Li2Lu3NaS6 (C2/m, no. 12) by r2SCAN meta-GGA => cell volume per atom 20.2 Å3/atom
TaPt5 (C2/m) by HSE06 hybrid DFT => heat of formation -0.66 eV per atom
LaNi2Sc (Amm2, no. 38) by DFT (PBEsol) => density of states N(E) averaged over approximately EF ± 0.2 eV 0.728 states/eV per atom, average Fermi velocity 3.415 10⁵ m/s, GH 27.23 GPa, Hill-averaged Young's modulus 73.17 GPa, ħω_p (directional average) 3.757 eV, orientation-averaged ρλ product 14.10 10⁻¹⁶ Ω m²
Cd4Hg3S6Se (R3m), at 2 GPa by HISS+SOC => cell volume per atom 24.8 Å3/atom
HfTaIr2 (Pm) by SevenNet-l3i5 (machine-learned potential) => cell volume per atom 17.2 Å3/atom
CdHgTe2 (Pmm2) by DFT (PBEsol) (remark: without LO-TO splitting) => highest-frequency Γ mode without LO–TO splitting 154 cm^-1
SrOsRuO6 (P312) by revTPSS => cell volume per atom 14.1 Å3/atom
LaMoN3 (Ama2, no. 40) by WC (remark: doubtful: it includes the strain energy of another functional's geometry) => heat of formation -0.97 eV per atom
CsNdS2 (P63/mmc), +3% biaxial strain in the (0001) plane by r2SCAN meta-GGA => magnetic moment per atom 0.75 Bohr magnetons per atom
magnesium cyanamide (R-3m, no. 166), +1% axial strain in the [0001] direction by HSE06 hybrid DFT => calculated minimum direct energy gap 5.947 eV, total energy per atom referenced to zero strain 1.166 meV/atom, axial stress under uniaxial loading (tensile positive) 3.630 GPa
AgCs4I3 (Cmmm, no. 65), under 4 GPa pressure by DFT (PBEsol) => cell volume per atom 41.5 Å3/atom
CdGa2GeO6 (P-3m1, no. 164) by rVV10 => bulk modulus 87 GPa
diantimony trioxide (P21/c, no. 14), biaxial ε∥ = -1.2%, (010) plane by rVV10 => cell volume per atom 16.7 Å3/atom [measured: unstrained Sb2O3 (Fd-3m): volume = 17.34 Å³/atom (diffraction)]
HgBe3S2Se2 (Pmm2), +1.6% biaxial strain in the (001) plane, other dimensions held by GW (G₀W₀@PBE) => calculated electronic band gap 2.40 eV
CaGe4O9 (C2, no. 5) by vdW-DF3-opt1 => cell volume per atom 12.1 Å3/atom
MgCdHgZnSe4 (Pm) by MACE-MPA-0 (machine-learned potential) => heat of formation -0.69 eV per atom
beryllium (P63/mmc, no. 194), sheared by +1.8% between the [0001] and [11-20] axes by r2SCAN meta-GGA => electron-phonon interaction constant lambda 0.177, electron mean free path (EMFP) at room temperature 62.67 nm [measured: unstrained Be (P63/mmc): electron–phonon coupling constant = 0.24 (empirical value)]
In2NiRh (Fm-3m, no. 225) by PBEsol+DMFT => largest local d moment surviving at long times in the paramagnet 0.104 Bohr magnetons, max. d-shell μ_inst 1.105 Bohr magnetons, quasiparticle mass enhancement factor m*/mb 1.254
AlGe2Zr6 (P-62m, no. 189) by SCAN => heat of formation -0.61 eV per atom
BiO10TaV2 (Amm2, no. 38), using the TaNbV2O10 cell parameters by DFT (PBEsol) => lowest optical-branch frequency at the BZ center (negative for an imaginary mode) -57.16 cm^-1
AlAsIn3N2P (Cm, no. 8) by HSE06 hybrid DFT => heat of formation -0.12 eV per atom
CPbSiSn (R3m, no. 160) by HSE06 hybrid DFT => heat of formation 0.70 eV per atom
CoSiZn (P21/m, no. 11) by r2SCAN meta-GGA => heat of formation -0.18 eV per atom
wurtzite zinc(II) selenide, biaxial ε∥ = -3%, (10-10) plane by r2SCAN meta-GGA (remark: without LO-TO splitting) => highest-frequency Γ mode without LO–TO splitting 234 cm^-1 [measured: unstrained ZnSe (zinc blende, F-43m): highest zone-centre phonon = 205 cm⁻¹ (powder, 300 K, Raman scattering)]
lead metastannate (Cmcm, no. 63) by r2SCAN+rVV10 => heat of formation -1.64 eV per atom
3R-silver indium oxide, -1% axial strain in the [11-20] direction by DSH => calculated minimum direct energy gap 3.285 eV [measured: unstrained AgInO2 (3-layer polytype, R-3m): smallest direct gap = 3.0 eV (powder, diffuse reflectance)]
A15 vanadium-gallium, sheared by +5.4% between the [110] and [001] axes by DFT (PBEsol) (remark: without LO-TO splitting) => highest-frequency Γ mode without LO–TO splitting 272 cm^-1
Hf2W (I4/mmm, no. 139) by r2SCAN+SOC => density of states N(E) averaged over approximately EF ± 0.2 eV 1.313 states/eV per atom, average Fermi velocity 3.464 10⁵ m/s
BiCu3S4 (I-42m, no. 121), using the Cu3SbS4 cell parameters by HISS => density of states N(E) averaged over approximately EF ± 0.2 eV 0.215 states/eV per atom
CuAl2-type AgIn2, biaxial ε∥ = -3%, (001) plane by r2SCAN meta-GGA => calculated electronic band gap 0.00 eV [measured: unstrained AgIn2 (C16, I4/mcm): band gap = 0 eV (a metal, no gap)]
IrMoPt8 (P4/m, no. 83) by HSE06 hybrid DFT => calculated electronic band gap 0.00 eV
AlIn3P2Sb2 (Cm, no. 8) by GW (G₀W₀@HSE06) => calculated electronic band gap 1.05 eV